{"compound": "LiTaO3", "space_group": "Cmcm", "system": "Br substituting for O (next to 2 Li and 1 Ta), 1 in 18", "measured": "undoped LiTaO3 (R3c): band gap 4.8 eV (powder, UV-vis diffuse reflectance)", "method": "HSE06@PBE", "theoretical widest band gap in the vicinity of the Fermi level [eV]": 2.950, "theoretical occupied-unoccupied gap [eV]": 1.496, "M_tot per cell [μB]": 1, "maximum spin magnetic moment on a single atom [μB]": 0.303}
{"compound": "BaBiBO4", "space_group": "C2/m", "system": "neutral O_i, 42-atom cell", "method": "SCAN", "theoretical widest band gap in the vicinity of the Fermi level [eV]": 3.213, "theoretical occupied-unoccupied gap [eV]": 3.213}
{"compound": "AgCuCdSiS4", "space_group": "I-4", "method": "N12", "theoretical widest band gap in the vicinity of the Fermi level [eV]": 1.172, "theoretical occupied-unoccupied gap [eV]": 1.172}
{"compound": "rhombohedral NaNbO3", "space_group": "R3c", "measured": "NaNbO3 (Pbcm): band gap 3.78 eV (295 K, spectroscopic ellipsometry)", "method": "HSE12", "theoretical widest band gap in the vicinity of the Fermi level [eV]": 4.758, "theoretical occupied-unoccupied gap [eV]": 4.758}
{"compound": "ZrF4", "space_group": "I4_1/amd", "system": "Sb_Zr, 1 in 8", "method": "DD-RSH-CAM", "theoretical widest band gap in the vicinity of the Fermi level [eV]": 4.460, "theoretical occupied-unoccupied gap [eV]": 3.972, "M_tot per cell [μB]": 1, "maximum spin magnetic moment on a single atom [μB]": 0.290}
{"compound": "InGaBAs3", "space_group": "Imm2", "method": "r²SCAN", "theoretical widest band gap in the vicinity of the Fermi level [eV]": 0.291, "theoretical occupied-unoccupied gap [eV]": 0.291}
{"compound": "GaSBr", "space_group": "Pmn21", "system": "Pb substituting for Ga, 1 in 8", "method": "r2SCAN+D3(BJ)", "theoretical widest band gap in the vicinity of the Fermi level [eV]": 2.139, "theoretical occupied-unoccupied gap [eV]": 0.275}
{"compound": "ZnGaNO", "space_group": "Pmc2_1", "method": "DD-r2SCANH", "theoretical widest band gap in the vicinity of the Fermi level [eV]": 3.030, "theoretical occupied-unoccupied gap [eV]": 3.030}
{"compound": "Cs2AgAuCl2Br4", "space_group": "I4/mmm", "method": "r²SCAN", "theoretical widest band gap in the vicinity of the Fermi level [eV]": 1.593, "theoretical occupied-unoccupied gap [eV]": 0.748}
{"compound": "CaCoF5", "space_group": "C2/c", "method": "GGA-PBEsol", "remark": "not the ground state; doubtful", "theoretical widest band gap in the vicinity of the Fermi level [eV]": 0.700}
{"compound": "IrN2", "space_group": "P2_1/c", "system": "Al_N (site 1 of 2), 1 in 24", "method": "HSE", "theoretical widest band gap in the vicinity of the Fermi level [eV]": 0.782, "theoretical occupied-unoccupied gap [eV]": 0.782}
{"compound": "cubic In2Ge2O7", "system": "Te_O (2-fold site), 1 in 28", "measured": "undoped In2Ge2O7 (C2/m): band gap 4.43 eV", "method": "HSE", "theoretical widest band gap in the vicinity of the Fermi level [eV]": 1.108, "theoretical occupied-unoccupied gap [eV]": 1.108}